Ag2F12HfMo in Cmmm by rev-vdW-DF2 (remark: doubtful) → volume 15.8 Å³/atom
CaNb2O6 in R3 by HSE06@PBE → calculated min. direct gap 5.161 eV
NbO4Ti in Pmn2_1, ε_biax = -1.2% in the (100) plane by DFT-PBEsol → longest O–X distance (X = first-shell neighbor) 2.048 Å, (100) out-of-plane strain 0.966 %
FeMnPt in P3m1 by DFT-PBEsol (remark: not the ground state) → average band velocity magnitude at EF 3.046 10⁵ m/s, electron spin polarization in an energy window around EF 15.34 %, maximum atom-resolved spin moment 3.176 Bohr magnetons
CuMnSb in I-4m2, ε_biax = +1% in the (001) plane by DFT-PBE → calculated bandgap energy 0.00 eV [observed: unstrained CuMnSb (F-43m): band gap 0 eV (a metal, no gap)]
CuF4In in C2/m, ε_biax = -0.8% in the (001) plane by PET-OMat-S+D3(BJ) (machine-learned potential) → volume 14.2 Å³/atom
CoCu in I41/amd by DFT-PBE → electronic density of states near the Fermi level (within about 0.2 eV) 0.982 states/eV per atom, average band velocity magnitude at EF 2.839 10⁵ m/s, electron spin polarization in an energy window around EF -67.09 %, maximum atom-resolved spin moment 1.630 Bohr magnetons, Drude plasma energy ħω_p averaged over directions 6.150 eV, ωp (basal plane) 6.223 eV
TiO2-II in Pbcn, +2.4% biaxial strain in the (010) plane, other dimensions held by GFN1-xTB (tight binding) → calculated min. direct gap 1.984 eV [observed: unstrained TiO2 (anatase, I41/amd): smallest direct gap 3.98 eV (experiment quoted from earlier work)]